1. B1 Ga1 N1 P1 in No. 156, at 4 GPa: rev-vdW-DF2 average volume per atom 12.4 Å3/atom
2. Nb2 S5 in No. 65: LDA average volume per atom 23.4 Å3/atom
3. MgSc2O4 in I4/mmm: MACE-MPA-0 (machine-learned potential) average volume per atom 11.1 Å3/atom
4. LiBeP in P4/nmm: PBE+D3(BJ) average volume per atom 12.3 Å3/atom; vs measured: volume = 13.15 Å³/atom (diffraction)
5. RbCu3HfSe4 in P-43m: MACE-MPA-0 (machine-learned potential) average volume per atom 28.1 Å3/atom
6. C3 Ge13 in No. 8: GGA-PBE average volume per atom 19.3 Å3/atom
7. trigonal tellurium: PBEsol+D4 average volume per atom 30.9 Å3/atom; vs measured: volume = 33.94 Å³/atom (diffraction)
8. zinc-blende germanium carbide, -0.75% biaxial strain in the (110) plane: LDA average volume per atom 11.6 Å3/atom
9. Cd1 O2 Sn1 in No. 99, at 3 GPa: r²SCAN+rVV10 average volume per atom 15.5 Å3/atom
10. fluorite-type cobalt disilicide in No. 225: LDA average volume per atom 12.2 Å3/atom; vs measured: volume = 12.87 Å³/atom (diffraction)
11. yttrium tantalate in No. 119: LDA average volume per atom 14.3 Å3/atom; vs measured: YTaO4 (P2/c): volume = 12.25 Å³/atom (diffraction)
12. L12 LaPb3, +2% biaxial strain in the (001) plane: r²SCAN average volume per atom 30.7 Å3/atom; vs measured: unstrained LaPb3 (Pm-3m): volume = 30.16 Å³/atom (diffraction)
13. Fe2 Pd1 Pt1 in No. 47: EAM (force field) average volume per atom 13.0 Å3/atom
14. Hf1 O4 Si1 in No. 65: PET-OMat-S (machine-learned potential) average volume per atom 10.3 Å3/atom; vs measured: Hf1 O4 Si1 (I41/amd): volume = 10.73 Å³/atom (diffraction)
15. ordered Ba0.5Sr0.5Ga4 in No. 12, +2% uniaxial strain along [100]: GGA-PBE average volume per atom 22.9 Å3/atom
16. Ni5Zn2Al3 in P4/mmm, +1% biaxial strain in the (100) plane: PET-OMAD-S (machine-learned potential) average volume per atom 11.7 Å3/atom
17. CuAuTe2 in R-3m: GGA-PBE average volume per atom 22.6 Å3/atom
18. gallium antimonide-I, -0.75% biaxial strain in the (110) plane: GGA-PBE average volume per atom 29.7 Å3/atom
19. La3C2I in P-3m1: GGA-PBE average volume per atom 25.4 Å3/atom
20. ordered In0.75Al0.25P in No. 160: WC average volume per atom 24.4 Å3/atom
21. fluorite-type nickel disilicide, -1.5% uniaxial strain along [001]: GGA-PBE average volume per atom 13.6 Å3/atom; vs measured: unstrained NiSi2 (Fm-3m): volume = 13.17 Å³/atom (diffraction)
22. PdNi in P-3m1: MACE-MPA-0 (machine-learned potential) average volume per atom 13.4 Å3/atom
23. Mo1 O6 Se1 in No. 191: GGA-PBEsol average volume per atom 13.7 Å3/atom
24. ordered Ga0.5Al0.5Bi in No. 156: PET-OMAD-S (machine-learned potential) average volume per atom 31.8 Å3/atom